Crystal  Space group  Case  measured  Method  Atomic volume [Å³/atom]
monoclinic manganese metavanadate  C2/m  at 16 GPa  -  DFT-PBE  10
trigonal SnAl  P3m1  -  -  DFT-PBEsol  22
monoclinic Sn$_{2}$Na$_{6}$S$_{7}$  C2/c  (100)-plane biaxial strain: -0.75%  unstrained Sn2Na6S7 (C2/c): volume 24.72 Å³/atom (diffraction)  DFT-PBE  26
monoclinic Na$_{3}$BN$_{2}$  P2$_{1}$/c  (100)-plane biaxial strain: +1.6%  unstrained Na3BN2 (P21/c): volume 13.87 Å³/atom (diffraction)  DFT-r2SCAN  14
Al4PAs3  P3m1  -  -  PET-OMat-S (machine-learned potential)  23
Li2Ag3MnF8  P1  -  -  PBE+U  14
tetragonal ScYN$_{2}$  P4/mmm  -  -  PW91  13
orthorhombic zirconia  Pbcn  -  ZrO2 (P21/c): volume 11.72 Å³/atom (diffraction)  DFT-PBE  13
hexagonal cobalt(II) sulfide  P6$_{3}$/mmc  at 2 GPa  CoS (P63/mmc) at ambient pressure: volume 12.66 Å³/atom (diffraction)  DFT (LDA)  12
CaCu5-type lanthanum pentanickel  -  at 4 GPa  LaNi5 (P6/mmm) at ambient pressure: volume 14.42 Å³/atom (diffraction)  vdW-DF  15
NaYbS2  R-3m  -2% uniaxial strain along [0001]  unstrained NaYbS2 (R-3m): volume 21.68 Å³/atom (293 K, diffraction)  LAK  22
Hf2Zr2NbN5  I4/mmm  at 2.5 GPa  -  DFT-PBE  12
Pt2Ni2SiGe3  Pm  +3% biaxial strain in the (001) plane  -  DFT-PBE  16
rhombohedral Sn$_{2}$CuAgNi$_{4}$  R$\bar{3}$m  ε_[1$\bar{1}$00] = +2.4%, uniaxial  -  PET-OMat-S (machine-learned potential)  14
tetragonal Ga$_{2}$YLaO$_{6}$  P4/mmm  at 2 GPa  -  DFT-PBEsol  11
rhombohedral TiVCN  R3m  ε_[0001] = +2.4%, uniaxial  -  GFN1-xTB (tight binding)  9